Hf2SiGeO8 in P-1; TPSS; average electron effective mass 0.59 m₀
nickel (Ni), (110) slab, thickness: approx. 7 Å; WC; magnetic moment per atom 0.66 μB/atom
ordered PbSe₀.₈Te₀.₂ in C2/m; DFT (PBE) (remark: doubtful); average electron effective mass 0.12 m₀
HfPtSi in Pnma; DFT (PBE); cell length a 6.588 Å; length of lattice vector b 3.908 Å; lattice constant c 7.567 Å; vs lab value: a = 6.549, b = 3.883, c = 7.506 Å (diffraction, on the paper's own axes)
NbSeSBr₂ in Cm; PBE+D3(BJ) (remark: doubtful); average electronic part of the relative permittivity 6.636; polarization-averaged long-wavelength refractive index 2.576
rocksalt hafnium nitride, (0 0 1) slab, 9.1 Å thick film; DFT (PBE); average nearest-neighbor distance 2.199 Å; film thickness t from the outermost nuclear positions 6.898 Å; minimum nearest-neighbour distance 2.127 Å
NbWCr₂N₂ in P4/nmm, (1 0 0) slab, 9.0 Å thick film; DFT (PBE) (remark: doubtful); electron work function 4.20 eV
KMgP in Cmme, neutral Cu at an interstitial site (Cuᵢ), biaxial ε∥ = -4.5%, (110) plane in the ordered lattice's basis, cell size 24 atoms, μi at pure-element values; DFT (r2SCAN) (remark: doubtful: it includes the strain energy of another functional's geometry); defect formation enthalpy ΔHf 2.90 eV
α-cristobalite silica, (0 0 1) slab, 7.1 Å thick film; DFT (PBEsol); electron affinity 4.70 eV; vs lab value: SiO2 (amorphous): electron affinity 0.9 eV (300 K, approximate)
SnSi7 in P3m1, neutral Sn vacancy, 32-atom cell; GFN1-xTB (tight binding); density of states N(E) averaged over approximately EF ± 0.4 eV 0.333 states/eV per atom
Ge₅HfN₈ in I4̄, Al at the Ge position (AlGe) (site 2 of 2), on 1 of 10 sublattice sites; DFT (PBEsol); cell length a 6.962 Å; lattice constant c 6.913 Å; mean dopant-site bond length (CN = 4) 1.912 Å; relative change in mean atomic volume 0.236 %
WMoS3Se in P3m1, neutral Se-on-Mo antisite, 24-atom cell, from the pure elements; PET-OMat-S+D3(BJ) (machine-learned potential); defect formation enthalpy ΔHf 5.33 eV
ScGa3Al2N6 in P3m1; DFT (LDA) (remark: doubtful: it includes the strain energy of another functional's geometry); E_f -1.27 eV/atom
antifluorite Li2Te in Fm-3m; DFT (PBEsol); E_f -1.03 eV/atom; vs lab value: formation enthalpy -85 kcal/mol (298 K)
tantalum disilicide (TaSi₂), (0001) slab, thickness: approx. 11 Å; r2SCAN+SOC; density of states N(E) averaged over approximately EF ± 0.2 eV 0.666 states/eV per atom
hcp magnesium, (0001) slab, 20.6 Å thick film; DFT (PBEsol); average nearest-neighbor distance 3.164 Å; film thickness t from the outermost nuclear positions 18.06 Å; minimum nearest-neighbour distance 3.158 Å
Sr₂PdO₃ in Immm, (0 1 0) slab, 7.9 Å thick film; MACE-MPA-0 (machine-learned potential); γ_surf 0.93 J m⁻²
willemite-II silicon nitride, C at the N position (CN), on 1 of 16 sublattice sites; rSCAN; largest local magnetic moment (spin contribution) 0.386 μB
NaLiPt4 in F-43m; DFT (PBE); cell length a 7.510 Å
rocksalt barium oxide in Fm3̄m, (1 1 0) slab, 11.7 Å thick film; DFT (PBEsol); electron affinity 1.04 eV; vs lab value: BaO (Fm-3m): electron affinity 0.57 eV (powder, quoted from Tsou and Hensley)
Sn3PbTe4 in Pm-3m, As substituting for Te (next to 6 Sn), 1 in 16; DFT (PBE) (remark: doubtful); substitution energy E_sub 0.66 eV
B20 rhodium silicide in P2₁3, (0 0 1) slab, 4.7 Å thick film; DFT (PBEsol) (remark: doubtful: it includes the strain energy of another functional's geometry); γ_surf 1.57 J m⁻²
Sc2AlRu in P4/mmm; DFT (PBEsol); mass density 5.257 g/cm³; average nearest-neighbor distance 2.819 Å; Ru–neighbour distance averaged over the 8 closest atoms 2.819 Å; Al–neighbour distance averaged over the 8 closest atoms 2.819 Å
magnesium titanate (MgTiO₃), freestanding sheet; DFT (LDA); electron affinity 2.04 eV